{"compound": "Y2Zn17", "space_group": "R-3m, No. 166", "system": "+1.2% biaxial strain in the (0001) plane", "method": "r²SCAN", "lattice constant a [Å]": 8.973, "lattice constant c [Å]": 12.88, "density [g/cm³]": 7.149, "mean distance to the nearest neighbour [Å]": 2.600, "shortest distance from Zn to its first shell of neighbours [Å]": 2.539, "longest distance from Zn to its first shell of neighbours [Å]": 3.182, "observed": "unstrained Y2Zn17 (R-3m): a = 8.971, c = 13.139 Å (single crystal, single-crystal diffraction)"}
{"compound": "silicon ditelluride", "space_group": "Pa-3, No. 205", "method": "GGA-PBEsol", "density of states within about 0.4 eV of the Fermi level [states/eV per atom]": 0.538}